DFT results

crystal  system  functional  frequency of the lowest Γ-point optical mode (negative values denote imaginary frequencies) [cm^-1]  ε∞ (isotropic average)  zero-frequency electronic refractive index (directional average)  extraordinary minus ordinary refractive index  observed
fluorite CdF₂  lattice fixed to that of CaF₂  DFT-PBEsol  211.7  2.872  1.695  0.000  unstrained CdF2 (Fm-3m): electronic permittivity 2.4, refractive index 1.562 (at 589 nm)